2H-CuGaO2 [P63/mmc], -1.5% biaxial strain in the (0001) plane by PET-MAD-S 1.6 (machine-learned potential) => mean atomic volume 11 Å3/atom; vs observed: unstrained CuGaO2 (R-3m): volume = 11.32 Å³/atom (diffraction)
Hg$_{2}$Zn$_{3}$S$_{4}$Se [R3m] by Stillinger-Weber (force field) => mean atomic volume 22 Å3/atom
LiBaBi [P$\bar{6}$2m], [0001] axis strained uniaxially by +1% by SevenNet-0 (machine-learned potential) => mean atomic volume 35 Å3/atom
GaB2N2As [P3m1], at 10 GPa by LDA => mean atomic volume 10 Å3/atom
VNbO$_{4}$ [Cmmm], P = 16 GPa by PBEsol => mean atomic volume 10 Å3/atom
PbTi2NbO6 [P4/mmm] by PBEsol => mean atomic volume 11 Å3/atom
YScInN$_{3}$ [Imm2], (001) biaxial strain, ε = -0.8% by PBEsol => mean atomic volume 13 Å3/atom
HfSi$_{3}$O$_{8}$ [P$\bar{4}$m2] by SevenNet-0 (machine-learned potential) => mean atomic volume 20 Å3/atom
NiCoB2 [I-4m2] by LDA => mean atomic volume 8 Å3/atom
In$_{6}$AsSb$_{5}$ [P3m1] by PBEsol => mean atomic volume 34 Å3/atom
SnSi11 [C222] by PET-OMat-S (machine-learned potential) => mean atomic volume 16 Å3/atom
AuAg$_{3}$ [Pmmn], [010] axis strained uniaxially by -2.4% by PBEsol => mean atomic volume 17 Å3/atom
Sm2Hf2O7 [Fd-3m] by PBE => mean atomic volume 14 Å3/atom
stannite-type CZGeSe by PBEsol => mean atomic volume 21 Å3/atom; vs observed: volume = 21.73 Å³/atom (diffraction)
In$_{3}$PAs$_{2}$ [Imm2] by PBE => mean atomic volume 29 Å3/atom
KCuNbN$_{2}$ [P$\bar{4}$m2] by SevenNet-0 (machine-learned potential) => mean atomic volume 17 Å3/atom
Mg$_{2}$Cd$_{3}$Sn$_{3}$O$_{8}$ [C2] by PBEsol => mean atomic volume 15 Å3/atom
InAlN2 [P3m1] by SevenNet-0 (machine-learned potential) => mean atomic volume 13 Å3/atom
HfMoN$_{2}$ [P$\bar{6}$m2], (0001) biaxial strain, ε = -1.5% by PBE => mean atomic volume 12 Å3/atom
cubic spinel trigermanium tetranitride, (001) biaxial strain, ε = -1.5% by r2SCAN => mean atomic volume 10 Å3/atom
Ag$_{2}$Cu$_{3}$Al$_{3}$ [P$\bar{6}$m2] by PBE => mean atomic volume 16 Å3/atom
GeSiO$_{4}$ [P6$_{3}$], P = 3 GPa by WC => mean atomic volume 16 Å3/atom
BaZrAl$_{6}$ [P4/mmm] by PET-OMat-S (machine-learned potential) => mean atomic volume 21 Å3/atom
indium(II) sulfide (InS) [P6$_{3}$/mmc], initial space group P63/mmc by PBE+D3(BJ) => mean atomic volume 26 Å3/atom; vs observed: InS (Pnnm): volume = 23.29 Å³/atom (diffraction)
NiSn$_{3}$P$_{4}$ [I$\bar{4}$2m], P = 4 GPa by WC => mean atomic volume 22 Å3/atom
zircon lutetium vanadate, [001] axis strained uniaxially by +3% by PBE => mean atomic volume 13 Å3/atom; vs observed: unstrained LuVO4 (I41/amd): volume = 12.80 Å³/atom (298 K, diffraction)
hcp scandium, (10$\bar{1}$0) biaxial strain, ε = +2.25% by MACE-MPA-0 (machine-learned potential) => mean atomic volume 25 Å3/atom; vs observed: unstrained Sc (P63/mmc): volume = 25.00 Å³/atom (diffraction)
TaNbO5 [Immm], at 1.5 GPa by AM05 => mean atomic volume 14 Å3/atom
BaMnAsBi [I4/mmm] by PET-OMat-S (machine-learned potential) => mean atomic volume 30 Å3/atom
δ′-Ti2N [I41/amd], +2% biaxial strain in the (001) plane by PBEsol => mean atomic volume 13 Å3/atom; vs observed: unstrained Ti2N (I41/amd): volume = 12.58 Å³/atom (diffraction)
orthorhombic dinickel germanide by PET-OMat-S (machine-learned potential) => mean atomic volume 12 Å3/atom
HfZr$_{3}$O$_{8}$ [P$\bar{4}$m2], (100) biaxial strain, ε = +0.75% by PBE => mean atomic volume 12 Å3/atom